Relaxed structures from a DFT study of interstitial N in Y3Al5O12 (Ia-3d)

They can include metastable forms and reference structures, such as a clean host or a free molecule. Learned potentials proposed many of the starting structures, and made any amorphous part.

A periodic cell (Al20NO48Y12, charge +1), relaxed in r2SCAN with forces of up to 0.24 eV/Å left:
81
Lattice="6.0052 6.0052 -6.0052 6.0052 6.0052 6.0052 6.0052 -6.0052 -6.0052" pbc="T T T"
O 11.437 0.285 -10.41
N 11.041 1.567 -9.905
Al 10.383 0.049 -8.868
Al 8.993 3.001 -8.883
O 13.249 2.393 -8.651
O 9.187 1.189 -8.195
Al 12.003 3.005 -7.533
O 8.382 3.424 -7.185
O 7.736 -0.426 -6.552
O 11.398 1.806 -6.391
O 12.608 4.219 -6.388
O 6.593 -4.191 -6.314
Al 9.039 -1.48 -6.027
Al 12.003 0.037 -6.02
Al 9.013 4.529 -5.975
Y 15.015 4.485 -6.003
Al 12.008 6.005 -5.999
Y 8.949 1.516 -5.946
O 6.612 1.806 -5.642
O 10.22 -0.334 -5.415
O 7.774 5.659 -5.396
O 13.798 6.344 -5.416
O 8.5 -2.607 -4.782
O 14.404 2.648 -4.789
O 9.604 3.392 -4.768
Y 6.281 -2.685 -4.527
Al 6.002 3.022 -4.508
Y 12.004 3.011 -4.512
O 6.38 -0.473 -4.199
O 12.391 0.616 -4.249
O 11.622 5.4 -4.217
O 8.648 1.247 -3.557
O 9.368 7.219 -3.614
O 15.329 4.814 -3.55
O 4.782 2.429 -3.378
O 13.261 8.434 -3.408
O 7.22 3.609 -3.348
Y 4.503 0.022 -2.978
Y 10.513 -0.014 -3.043
Al 7.517 0.053 -2.954
Al 9.024 3.019 -2.983
Al 14.996 3.011 -3
Y 7.511 5.994 -3.012
Al 10.496 6.013 -3.006
Y 13.461 5.975 -2.986
Al 9.044 9.001 -2.981
O 4.784 -2.316 -2.632
O 10.788 2.406 -2.63
O 13.203 3.59 -2.612
O 8.618 -1.216 -2.417
O 2.632 1.201 -2.416
O 9.35 4.813 -2.39
O 6.372 0.646 -1.761
O 5.635 5.46 -1.801
O 11.62 6.629 -1.789
Y 5.983 3.014 -1.498
Al 11.979 3.001 -1.482
Y 12.017 8.997 -1.519
O 3.618 3.373 -1.22
O 9.618 8.642 -1.216
O 8.454 2.664 -1.119
O 10.23 0.327 -0.709
O 4.213 -0.345 -0.587
O 7.806 6.381 -0.618
O 11.341 4.242 -0.363
Al 9.02 1.407 -0.052
Y 3.019 1.51 0.002
Y 8.983 4.561 -0.004
Al 11.981 6.061 -0.009
Al 9.004 7.527 0.001
O 6.596 4.246 0.35
O 11.429 10.2 0.306
O 5.404 1.8 0.378
O 10.212 6.4 0.613
O 9.792 2.217 1.39
Al 6.017 3.023 1.49
O 8.662 4.739 2.336
O 4.808 3.612 2.639
Al 7.532 5.992 2.936
O 6.408 5.398 4.151
Al 6.039 5.972 5.854

A periodic cell (Al20NO48Y12, charge +1), relaxed in DD-RSH-CAM with forces of up to 0.28 eV/Å left:
81
Lattice="6.0052 6.0052 -6.0052 6.0052 6.0052 6.0052 6.0052 -6.0052 -6.0052" pbc="T T T"
O 11.55 0.143 -10.341
N 11.344 1.229 -9.785
Al 10.342 -0.078 -8.677
O 13.231 2.407 -8.651
O 9.243 1.202 -8.279
Al 12.002 3.007 -7.52
O 8.407 3.408 -7.219
O 7.768 -0.374 -6.566
O 11.421 1.797 -6.386
O 12.593 4.218 -6.379
O 6.547 -4.203 -6.308
Al 9.005 -1.479 -5.994
Al 12.021 0.02 -5.982
Y 8.955 1.536 -5.977
Al 9.008 4.527 -6.01
Y 14.999 4.508 -6.034
O 6.597 1.816 -5.647
O 10.207 -0.332 -5.424
O 7.776 5.665 -5.444
O 13.807 6.364 -5.424
O 8.427 -2.611 -4.783
O 14.428 2.66 -4.796
O 9.587 3.394 -4.79
Y 6.14 -2.719 -4.522
Al 5.998 3.036 -4.518
Y 12.003 3.011 -4.513
O 6.372 -0.506 -4.204
O 12.375 0.623 -4.236
O 11.639 5.42 -4.218
O 8.639 1.233 -3.585
O 9.363 7.207 -3.595
O 15.336 4.809 -3.513
O 4.797 2.451 -3.363
O 7.213 3.627 -3.37
O 13.21 8.435 -3.372
Y 4.496 0.036 -2.979
Al 7.507 0.047 -2.974
Y 10.494 0.002 -3.048
Al 9.012 3.007 -3
Al 14.993 3.011 -2.993
Al 10.514 6.014 -3.011
Y 13.465 6.013 -3.018
Al 9.013 9.007 -2.989
Y 7.592 5.96 -2.902
O 4.807 -2.36 -2.657
O 10.789 2.413 -2.642
O 13.196 3.58 -2.63
O 8.627 -1.193 -2.418
O 2.63 1.228 -2.411
O 9.384 4.807 -2.402
O 6.363 0.62 -1.778
O 11.637 6.625 -1.804
O 5.675 5.403 -1.748
Y 6.022 2.991 -1.491
Al 11.984 2.998 -1.492
Y 12 8.986 -1.526
O 8.422 2.654 -1.207
O 3.592 3.392 -1.197
O 9.585 8.643 -1.221
O 4.207 -0.334 -0.584
O 10.233 0.363 -0.613
O 7.814 6.366 -0.591
O 11.408 4.256 -0.386
Al 6.003 0.006 -0.001
Y 3.01 1.515 0.015
Al 9.009 1.501 -0.009
Y 9.017 4.5 0.045
Al 11.995 6.063 -0.018
Al 9.012 7.52 0.006
O 11.433 10.203 0.279
O 5.412 1.801 0.372
O 6.596 4.229 0.376
O 10.223 6.392 0.594
O 9.562 2.619 1.231
Al 5.999 3.018 1.499
O 8.658 4.82 2.389
O 4.775 3.595 2.632
Al 7.522 6.034 2.947
Al 8.991 3.029 3.013
O 6.378 5.418 4.12
Al 6.06 5.958 5.797
